Task: estimate the HSE06 result for Nb2W5 in R-3m, rhombohedral.
Answer: V/N 16 Å^3/atom

Q: What does GGA-PBEsol give for Rb2KTlCl4 in P2/m, monoclinic?
A: The V/N is 33 Å^3/atom.

Q: What does GGA-PBEsol give for Sr6ZrO8 in Fm-3m, cubic?
A: The V/N is 17 Å^3/atom.

Q: What does LDA give for AgHSe in Aem2?
A: The V/N is 18 Å^3/atom.

Q: What does GGA-PBEsol give for Hf2MoN in Immm?
A: The V/N is 16 Å^3/atom.

Task: estimate the MS-B86bl result for ZrPt2 in I4/mmm, tetragonal.
Answer: V/N 17 Å^3/atom

Q: What does GGA-PBEsol give for NbRhPtPd in I-4m2?
A: The V/N is 15 Å^3/atom.

Task: estimate the PET-OMat-S+D3(BJ) (machine-learned potential) result for B2BrI5 in Pm, monoclinic (at 2 gigapascals).
Answer: V/N 31 Å^3/atom

Q: What does LDA give for ScInN2 in P3m1, trigonal (at 12 gigapascals)?
A: The V/N is 13 Å^3/atom.

Q: What does r²SCAN give for Ag3AuTeSe in R3, rhombohedral (+1.6% biaxial strain parallel to (0001))?
A: The V/N is 25 Å^3/atom.

Q: What does HSE06 give for Mg3Co2Ga in P4/mmm, tetragonal (remark: doubtful: it relaxed to a cell whose proportions differ from the given one's by over 8%)?
A: The V/N is 17 Å^3/atom.

Task: estimate the r²SCAN result for AgMnInTe3 in P1 (-3% biaxial strain in the (100) plane).
Answer: V/N 32 Å^3/atom

Task: estimate the LDA result for Al2NP in R3m, rhombohedral (-1.2% biaxial strain parallel to (0001)).
Answer: V/N 14 Å^3/atom

Q: What does GGA-PBEsol give for MnMoF6 in R-3, rhombohedral?
A: The V/N is 14 Å^3/atom.

Measurements on unstrained TiCu2Al (Fm-3m) find a volume of 13.66 Å³/atom (diffraction).
Task: estimate the GGA-PBEsol result for TiCu2Al in Fm-3m (-0.8% biaxial strain in the (001) plane).
Answer: V/N 13 Å^3/atom

Task: estimate the r2SCAN+D3(BJ) result for InSbSeTe2 in C2/m.
Answer: V/N 30 Å^3/atom

When unstrained Pt (Fm-3m) is measured, the volume is 15.09 Å³/atom (diffraction).
Task: estimate the EAM (force field) result for platinum (Pt) (-0.5% biaxial strain parallel to (110)).
Answer: V/N 15 Å^3/atom

Q: What does AM05 give for Sn3Ge4C in P3m1, trigonal (at 6 gigapascals)?
A: The V/N is 22 Å^3/atom.

Task: estimate the HSE03+SOC result for CaLaZnCu in P3m1, trigonal.
Answer: V/N 27 Å^3/atom

Q: What does optPBE-vdW give for ZrCuSn in P6_3mc, hexagonal?
A: The V/N is 19 Å^3/atom.

Q: What does PET-MAD-S 1.6 (machine-learned potential) give for Cd4N2BrI in R-3m?
A: The V/N is 19 Å^3/atom.

Task: estimate the r²SCAN result for GaAl2N3 in Imm2, orthorhombic (at 20 gigapascals).
Answer: V/N 10 Å^3/atom

Experimentally, Na2ZrF6 (P21/c) has a volume of 13.34 Å³/atom (diffraction).
Task: estimate the BLYP result for sodium hexafluorozirconate (Na2ZrF6) in P-62m, hexagonal.
Answer: V/N 12 Å^3/atom

As measured, Au (P63/mmc) has a volume of 17.77 Å³/atom (diffraction).
Q: What does GGA-PBEsol give for hcp Au in P63/mmc?
A: The V/N is 17 Å^3/atom.